[PET-OMAD-S (machine-learned potential)] tetragonal GaBAs2 (P-4m2, #115), at the lattice parameters of GaBP2: bulk modulus K = 169 GPa
[DFT (PBEsol)] cubic Na3LiI4 (P-43m, #215): bulk modulus K = 12 GPa
[MACE-MPA-0 (machine-learned potential)] hexagonal Tl3I2Br (P-6m2, #187): bulk modulus K = 14 GPa
[PET-OMat-S (machine-learned potential)] trigonal La2MoO6 (P-31m, #162): bulk modulus K = 142 GPa
[rev-vdW-DF2] hexagonal TaHfSe4 (P-6m2, #187): bulk modulus K = 43 GPa
[MACE-MPA-0 (machine-learned potential)] Bi2GaInS6 (P-6m2): bulk modulus K = 59 GPa
[SevenNet-l3i5 (machine-learned potential)] hexagonal AuCo2Sn (P-6m2, #187): bulk modulus K = 130 GPa
[MACE-MPA-0 (machine-learned potential)] AlIn2GaO6 (R3): bulk modulus K = 180 GPa
[DFT (PBE)] orthorhombic NbW2 (Fmmm, #69): bulk modulus K = 257 GPa
[DFT (r2SCAN)] cubic Hg4TeSe3 (P-43m, #215): bulk modulus K = 47 GPa
[DFT (PBE)] tetragonal WNbCN (P4/mmm, #123), at the lattice parameters of TiNbCN: bulk modulus K = 355 GPa
[PET-OMAD-S (machine-learned potential)] rock-salt TiC (Fm-3m): bulk modulus K = 277 GPa [observed: bulk modulus = 240 GPa]
[PET-OMat-S (machine-learned potential)] cubic Rb4RuS4 (P-43m, #215): bulk modulus K = 10 GPa
[PET-OMat-S (machine-learned potential)] monoclinic SnSi7Ge8 (Pm, #6): bulk modulus K = 68 GPa
[r2SCAN+D3(BJ)] rhombohedral In2TeSe (R3m, #160): bulk modulus K = 24 GPa
[DFT (PBEsol)] face-centered cubic Rh: bulk modulus K = 298 GPa [observed: bulk modulus = 264 GPa (fcc, ultrasound)]